Calculated properties

| crystal | space group | system | method | remark | result | experimental value |
|---|---|---|---|---|---|---|
| hcp nickel (10-10) surface | No. 194 | 4.3-Å-thick slab | DFT-LDA | doubtful: it includes the strain energy of another functional's geometry | surface energy 2.6 J/m^2 | Ni (Fm-3m): mean surface energy = 1.82 J/m² |
| Na₄OBr₂ | No. 139 | - | PET-OMAD-S (machine-learned potential) | - | mean atomic volume 21 Å3/atom | volume = 21.77 Å³/atom (diffraction) |
| W-Mo compound WMo₂ | No. 139 | - | r²SCAN | - | density of states within about 0.2 eV of the Fermi energy 0.512 states/eV per atom; average electron speed at the Fermi level 7.423 10⁵ m/s | - |
| Ta₂PdS₆ (tantalum palladium sulfide) | No. 12 | isolated sheet, 1-layer | PBE+D3(BJ) | - | work function 5.5 eV | - |
| hexagonal zinc telluride (10-10) surface | No. 186 | 3.7-Å-thick slab | PET-OMat-S (machine-learned potential) | - | surface energy 0.2 J/m^2 | ZnTe (F-43m): surface energy = 0.56 J/m² ((110) face, fracture energy, fracture experiments) |
| Nb4CrN5 | I4/mmm | - | GGA-PBEsol | not the ground state | lattice parameter a 3.051 Å; unit-cell edge length c 21.89 Å; volumetric mass density 8.048 g/cc; average nearest-neighbor distance 2.121 Å; minimum distance between any two atoms 2.010 Å | - |
| Ti₃CN₂ (10-10) surface | No. 164 | 5.2-Å-thick slab | GGA-PBE | - | average nearest-neighbor distance 1.938 Å; film thickness measured between the outermost atomic centers 4.021 Å; minimum distance between any two atoms 1.905 Å | - |
| novgorodovaite (CaCH₂O₃Cl) | - | La incorporated on the Ca sublattice (La(Ca)), substitution level 1/4 | vdW-DF-cx | doubtful: it includes the strain energy of another functional's geometry | substitution energy E_sub 0.3 eV | - |
| Si₃GeSn₂ (100) surface | No. 44 | H-capped slab of thickness 6.2 Å | GGA-PBE | - | IP 4.5 eV | - |
| Ti₂Ni₂PtSi (titanium nickel platinum silicide) | No. 11 | - | PET-OMat-S (machine-learned potential) | - | bulk modulus B 170 GPa | - |
| ScNi6C2TeS | Pm | - | GGA-PBE | doubtful: it includes the strain energy of another functional's geometry | formation energy from the elements -0.1 eV/atom | - |
| Si₃CGe₂ (100) surface | No. 119 | H-capped slab of thickness 3.7 Å | GGA-PBE | - | IP 4.4 eV | - |
| NbSiC₂ (10-10) surface | No. 186 | 13.8-Å-thick slab | DFT-LDA | - | average nearest-neighbor distance 1.908 Å; film thickness measured between the outermost atomic centers 12.69 Å; minimum distance between any two atoms 1.827 Å | - |
| SnSi₂Ge₃ (010) surface | No. 44 | H-capped slab of thickness 6.1 Å | HSE06@PBE | - | IP 4.6 eV | - |
| RuPd₂NiGe₂ (ruthenium palladium nickel germanide) | No. 115 | - | PET-OMat-S (machine-learned potential) | - | min. optical phonon freq. at Γ (imag. as negative) 68.74 cm-1 | - |
| Ge₃SiO₈ | No. 3 | neutral missing Ge atom (v(Ge)) (site 2 of 3), supercell of 24 atoms | GGA-PBEsol | - | total magnetic moment per cell 4 μ_B; maximum local spin moment 0.450 μ_B | - |
| hafnium titanate (HfTiO₄) | No. 4 | neutral Ti-on-Hf antisite (Ti(Hf)), vs. pure elements, 24 atoms/cell | GGA-PBEsol | doubtful | formation energy 1.6 eV | - |
| AgBiOTe (100) surface | No. 129 | 8.1-Å-thick slab | DFT-LDA | - | IP 4.3 eV | - |
| Fe-Co compound Fe₂Co | No. 69 | (100) surface, 4.2-Å-thick slab | DFT-LDA | - | work function 3.8 eV | - |
| Mg₂Zn₆S₆SeTe | No. 8 | - | GGA-PBEsol | - | formation energy from the elements -0.8 eV/atom | - |
| Li2PNO6 | R32 | - | RPBE | - | one-third of the trace of the high-frequency dielectric tensor 2.608 | - |
| LiAlO2 | P41212 | (001) surface, 9.4 Å film | GGA-PBEsol | - | electron affinity (EA) 2.5 eV | - |
| Ga₅AlSb₆ (gallium aluminum antimonide) | No. 6 | - | DFT-LDA | doubtful: the gap is so narrow that the bands may be inverted | CBM effective mass 0.02 m_0 | - |
| wurtzite gallium antimonide (11-20) surface | No. 186 | 4.3-Å-thick slab | GGA-PBEsol | - | average nearest-neighbor distance 2.599 Å; film thickness measured between the outermost atomic centers 2.716 Å; minimum distance between any two atoms 2.599 Å | - |